{"formula": "cubic perovskite CsPbBr3", "measured": "volume = 40.45 Å³/atom (diffraction)", "xc": "PBEsol+D3", "mean atomic volume [Å3/atom]": 39.0}
{"formula": "Ag2Cu2NiPdSn2", "sg": "Pm", "case": "2 + 2 superlattice", "xc": "PBEsol", "calculated bandgap [eV]": 0.00}
{"formula": "VS2", "case": "two-dimensional (2D) nanosheet", "xc": "PBE+D3(BJ)", "electron affinity χ [eV]": 5.89}
{"formula": "InGaNAs", "sg": "P3m1", "xc": "PBE", "unit-cell parameter a [Å]": 3.807, "cell parameter along the c axis [Å]": 6.270, "density [g/cm³]": 5.769, "nearest-neighbor distance averaged over all atoms [Å]": 2.159, "mean In–neighbor distance (3 nearest neighbors) [Å]": 2.283}
{"formula": "WMoS2Te2", "sg": "P3m1", "xc": "rev-vdW-DF2", "mean atomic volume [Å3/atom]": 21.2}
{"formula": "ScInN2", "sg": "P3m1", "case": "2 + 2 superlattice", "xc": "PBEsol", "mean atomic volume [Å3/atom]": 14.6}
{"formula": "Cu2InSb", "sg": "Pmn21", "xc": "LDA", "mean atomic volume [Å3/atom]": 17.4}
{"formula": "Cs2WBr6", "sg": "Fm-3m", "xc": "r2SCAN", "remark": "doubtful", "density of electronic states g(E) within roughly 0.4 eV on either side of the Fermi level [states/eV per atom]": 0.796}
{"formula": "ferroelectric LiNbO3", "sg": "R3c", "measured": "volume = 10.63 Å³/atom (293 K, diffraction)", "xc": "PBEsol", "mean atomic volume [Å3/atom]": 10.5}
{"formula": "NaAgSe", "sg": "P4/nmm", "xc": "SevenNet-0 (machine-learned potential)", "mean atomic volume [Å3/atom]": 22.5}
{"formula": "rock-salt BaSe", "sg": "Fm-3m", "measured": "density = 5.02 g/cm³ (cubic, 298 K), a = 6.6 Å (cubic, 298 K)", "xc": "PBEsol", "density [g/cm³]": 5.058, "nearest-neighbor distance averaged over all atoms [Å]": 3.287, "unit-cell parameter a [Å]": 6.574, "mean Se–neighbor distance (6 nearest neighbors) [Å]": 3.287}
{"formula": "V3Mn3SnPb", "sg": "P-6m2", "case": "1 + 1 superlattice", "xc": "PET-OMat-S (machine-learned potential)", "E_f [eV per atom]": 0.13}
{"formula": "ordered CdTe0.25S0.25Se0.5", "sg": "P3m1", "case": "1 + 1 superlattice", "xc": "PBEsol", "calculated bandgap [eV]": 0.00}
{"formula": "ordered Mg0.5Cd0.25Zn0.25Se0.5S0.5", "sg": "C2/m", "case": "2 + 2 superlattice", "xc": "r2SCAN", "calculated bandgap [eV]": 1.10}
{"formula": "Li2BiSbS4", "sg": "Pmma", "case": "2 + 2 superlattice", "xc": "r2SCAN", "mean Sb–neighbor distance (6 nearest neighbors) [Å]": 2.729}
{"formula": "ZrS2", "case": "two-dimensional (2D) nanosheet, two layers, turned 180°, S over a deeper S", "xc": "PBE+rVV10L", "electron affinity χ [eV]": 5.35}
{"formula": "SnBiSbS4", "case": "two-dimensional (2D) nanosheet, two layers, turned 180°, S over a deeper S", "xc": "rev-vdW-DF2", "unit-cell parameter a [Å]": 3.998, "nearest-neighbor distance averaged over all atoms [Å]": 2.784, "out-of-plane distance between the outermost atoms [Å]": 22.69, "distance between the centres of the two layers [Å]": 12.69}
{"formula": "ordered Hf0.5Ti0.5SeS", "sg": "P3m1", "xc": "LDA", "mean atomic volume [Å3/atom]": 20.5}
{"formula": "ordered ZrTa0.5Nb0.5CN", "sg": "Pc", "case": "2 + 2 superlattice", "xc": "PET-OMat-S (machine-learned potential)", "E_f [eV per atom]": -1.13}
{"formula": "Co2Pt3PdNi2", "sg": "Pmm2", "xc": "EAM (force field)", "incompressibility [GPa]": 217}
{"formula": "Cu2OS", "sg": "P-4m2", "xc": "MS2", "density of electronic states g(E) within roughly 0.4 eV on either side of the Fermi level [states/eV per atom]": 0.435}
{"formula": "L12 NbCo3", "sg": "Pm-3m", "xc": "r2SCAN", "mean atomic volume [Å3/atom]": 11.7}
{"formula": "Ba3SrBiSb", "sg": "Imm2", "case": "1 + 1 superlattice", "xc": "r2SCAN", "density of electronic states g(E) within roughly 0.4 eV on either side of the Fermi level [states/eV per atom]": 0.445}
{"formula": "HfNbSi2C4", "sg": "P3m1", "case": "1 + 1 superlattice", "xc": "PET-OMat-S (machine-learned potential)", "Hill shear modulus [GPa]": 62.47, "polycrystalline Young's modulus (Hill) [GPa]": 167.2, "ω_max(Γ) of the simulation cell [1/cm]": 791.6}